Computed values

RuAgF6 in R-3; AM05; computed largest eigenvalue gap in the neighborhood of the Fermi level 0.510 eV; computed energy gap between occupied and unoccupied states 0.510 eV
MgCd2Zn3Te6 in Pm; r²SCAN; computed largest eigenvalue gap in the neighborhood of the Fermi level 1.480 eV; computed energy gap between occupied and unoccupied states 1.480 eV
zirconium titanate (ZrTiO4) in P2/c, Hf substituting for Zr, 1/4 substitution; HSEsol; computed largest eigenvalue gap in the neighborhood of the Fermi level 4.678 eV; computed energy gap between occupied and unoccupied states 4.678 eV; vs measured: undoped ZrTiO4 (alloy, Pbcn): band gap 3.65 eV (diffuse reflectance at room temperature)
bismuth selenide (Bi2Se3) in P-1, neutral vacant Se site (4-fold site), 30-atom supercell; B3PW91; computed largest eigenvalue gap in the neighborhood of the Fermi level 1.496 eV; computed energy gap between occupied and unoccupied states 1.496 eV; vs measured: undoped Bi2Se3 (tetradymite type, R-3m): band gap 0.28 eV
Al3NP2 in P-4m2, neutral N-on-P antisite (site 1 of 3), 48-atom supercell; HSE; computed largest eigenvalue gap in the neighborhood of the Fermi level 1.036 eV; computed energy gap between occupied and unoccupied states 1.036 eV
Mg4STe3 in Pmn21; r2SCANh; computed largest eigenvalue gap in the neighborhood of the Fermi level 3.560 eV; computed energy gap between occupied and unoccupied states 3.560 eV
CsAg3Br6 in P1; r²SCAN; computed largest eigenvalue gap in the neighborhood of the Fermi level 2.396 eV
CuGaSiO4 in I212121, neutral vacant O site (next to 1 Ga and 1 Si), 28-atom supercell; HSE; computed largest eigenvalue gap in the neighborhood of the Fermi level 2.393 eV; computed energy gap between occupied and unoccupied states 2.393 eV
HfZrVS6, free-standing 2D crystal; r²SCAN; computed largest eigenvalue gap in the neighborhood of the Fermi level 0.281 eV; computed energy gap between occupied and unoccupied states 0.000 eV
Cd6S5Se in P2/m, Br substituting for S (site 3 of 3), 1/10 substitution; HSE; computed largest eigenvalue gap in the neighborhood of the Fermi level 0.761 eV; computed energy gap between occupied and unoccupied states 0.000 eV
Pb2CdTe3 in Immm, neutral Pb vacancy, 30-atom cell; HSE; computed largest eigenvalue gap in the neighborhood of the Fermi level 0.566 eV; computed energy gap between occupied and unoccupied states 0.000 eV
NaBC in P63/mmc, Ge substituting for B, 1/18 substitution; TASK; computed largest eigenvalue gap in the neighborhood of the Fermi level 1.056 eV; computed energy gap between occupied and unoccupied states 0.000 eV
BiInMn2O6 in R3, Sb substituting for Bi, 1/4 substitution; r²SCAN (remark: doubtful); computed largest eigenvalue gap in the neighborhood of the Fermi level 0.446 eV; computed energy gap between occupied and unoccupied states 0.446 eV
MgZn2S3 in Cmc21, neutral O in an interstitial position, 48-atom supercell; rVV10; computed largest eigenvalue gap in the neighborhood of the Fermi level 2.427 eV; computed energy gap between occupied and unoccupied states 2.427 eV
AgTlSnF6 in P312, neutral Tl interstitial, 27-atom cell; mBJ; computed largest eigenvalue gap in the neighborhood of the Fermi level 2.071 eV; computed energy gap between occupied and unoccupied states 1.950 eV
GaPSe3Te in P1, Al substituting for Ga, 1/6 substitution; DD-r2SCANH; computed largest eigenvalue gap in the neighborhood of the Fermi level 1.899 eV; computed energy gap between occupied and unoccupied states 1.899 eV
SiGe3N4O2 in P1, neutral vacant O site (next to 2 Ge), 30-atom supercell; LDA; computed largest eigenvalue gap in the neighborhood of the Fermi level 2.928 eV; computed energy gap between occupied and unoccupied states 2.928 eV
Na2GeHfSe4 in P2/m, neutral Ge-on-Hf antisite, 32-atom supercell; TASK; computed largest eigenvalue gap in the neighborhood of the Fermi level 1.691 eV; computed energy gap between occupied and unoccupied states 0.000 eV
FrLiZnPo2 in I-4m2, S substituting for Po, 1/10 substitution; r²SCAN; computed largest eigenvalue gap in the neighborhood of the Fermi level 1.078 eV; computed energy gap between occupied and unoccupied states 1.078 eV
cubic perovskite potassium tantalate, Sr substituting for K, 1/8 substitution; r²SCAN; computed largest eigenvalue gap in the neighborhood of the Fermi level 2.775 eV; computed energy gap between occupied and unoccupied states 0.000 eV; vs measured: undoped KTaO3 (Pm-3m): band gap 3.5 eV (powder, diffuse reflectance)
HfVBr6 in P-31m, S substituting for Br, 1/18 substitution; HSE06+D3(BJ) (remark: doubtful); computed largest eigenvalue gap in the neighborhood of the Fermi level 2.041 eV
stishovite (silica) in P42/mnm, Pt substituting for Si, 1/16 substitution; SOGGA11-X; computed largest eigenvalue gap in the neighborhood of the Fermi level 7.552 eV; computed energy gap between occupied and unoccupied states 7.552 eV; vs measured: undoped SiO2 (P42/mnm): optical gap 8.75 eV (single crystal, 290 K, optical absorption threshold)
Hg3Zn3S2Se4 in P3m1, Al substituting for Zn (site 2 of 3), 1/12 substitution; HSE; computed largest eigenvalue gap in the neighborhood of the Fermi level 0.415 eV; computed energy gap between occupied and unoccupied states 0.000 eV
Y4HfZrO10 in P-1, F substituting for O (site 4 of 5), 1/20 substitution; HSE; computed largest eigenvalue gap in the neighborhood of the Fermi level 4.291 eV; computed energy gap between occupied and unoccupied states 1.502 eV; total spin moment per cell 1 μ_B; largest local magnetic moment (spin contribution) 0.202 μ_B